We ran DD-r2SCANH on orthorhombic VInO₄ and found that its calculated Eg^dir is 6.063 eV.
When Ni₆TiGe (No. 123) is calculated with BLYP, the calculated electronic band gap is 0.0 eV.
When InNi₂U₂ (No. 127) is calculated with PBEsol, the total magnetic moment per atom is 0.4 μB per atom.
When ReWMoNbSe₈ (No. 25) (+1.5% biaxial strain in the (010) plane) is calculated with HSE06+D3(BJ), the volume is 19 Å^3/atom.
We ran r2SCAN on Mg2CuScS4 (I-42m) and found that its direction-averaged hole mass mh (harmonic mean) is 2.045 mₑ, its VRH shear modulus G is 18.80 GPa, its VRH-averaged elastic modulus E is 51.52 GPa, its single-crystal elastic constant C11 is 79.43 GPa and its single-crystal elastic constant C12 is 57.62 GPa.
We ran r2SCAN on La₄Ge₂SSe (No. 65) and found that its volume is 29 Å^3/atom.
We ran r2SCAN on CoSr₂H₅ (No. 107) (on the lattice of Sr2IrH5) and found that its bulk modulus B is 33 GPa.
When C10H4N2S2 (P-1) (+0.5% biaxial strain in the (010) plane) is calculated with r2SCAN+D3(BJ), the volume is 12 Å^3/atom. In experiments on unstrained C10H4N2S2 (P-1), the volume is 12.78 Å³/atom (173 K, diffraction).